Simulation summary

| Compound | Symmetry | Functional | Remark | E_f [eV atom⁻¹] | measured |
|---|---|---|---|---|---|
| LaTiAl2O6 | Imm2 | r2SCAN | - | -3.33 | - |
| Zr2HfCN2 | P3m1 | r2SCAN | - | -1.74 | - |
| MgLiSn | F-43m, cubic | PBE | - | -0.10 | - |
| NbCrC | P3m1, trigonal | PBEsol | - | -0.28 | - |
| Ca2AlTaO6 | P4/mmm, tetragonal | MACE-MPA-0 (machine-learned potential) | - | -3.15 | - |
| CaNi2Se4 | Fd-3m | MACE-MPA-0 (machine-learned potential) | - | -0.48 | - |
| ZrHfSe4 | P-4m2, tetragonal | r2SCAN | doubtful: it includes the strain energy of another functional's geometry | -1.24 | - |
| Ta2V3C5 | P-6m2, hexagonal | vdW-DF-cx | doubtful: it includes the strain energy of another functional's geometry | -0.22 | - |
| Ag4LiF5 | R-3m | WC | - | -1.35 | - |
| ZrNbF6 | Fm-3m, cubic | PBEsol | - | -2.95 | - |
| CoPt3Ge2Si2 | Pm, monoclinic | PBEsol | doubtful: it includes the strain energy of another functional's geometry | -0.56 | - |
| Zr4C3N | Pm-3m, cubic | PBE | doubtful: it includes the strain energy of another functional's geometry | -1.17 | - |
| NaVSe2 | R-3m, rhombohedral | PET-OMat-S (machine-learned potential) | - | -0.86 | - |
| HfFe6Ge6 | P6/mmm | PBE | - | -0.25 | - |
| TaNbS2Se2 | P3m1, trigonal | PBE+D3(BJ) | - | -1.00 | - |
| MnAs | Fm-3m, cubic | r2SCAN | - | -0.42 | MnAs (P63/mmc): formation enthalpy -56.91 kJ/mol, or -0.2949 eV/atom (powder) |
| Cu2GaTlS4 | I-4 | MACE-MPA-0+D3(BJ) (machine-learned potential) | - | -0.47 | - |
| PbSn | F222, orthorhombic | PBEsol | - | 0.06 | - |
| Tl3SbTe3 | R3m | PBEsol | - | -0.16 | - |
| LiCaSn | P63/mmc | revPBE+D3(BJ) | doubtful: it includes the strain energy of another functional's geometry | -0.47 | - |
| Cd4Te3S | Cm, monoclinic | PBEsol | - | -0.40 | - |
| AgBiPCl | Pmn21, orthorhombic | r2SCAN | doubtful: it includes the strain energy of another functional's geometry | -0.29 | - |
| YNi4C | P6/mmm, hexagonal | PBE | - | -0.27 | - |
| WCrO6 | P4cc, tetragonal | PW91 | doubtful: it includes the strain energy of another functional's geometry | -1.84 | - |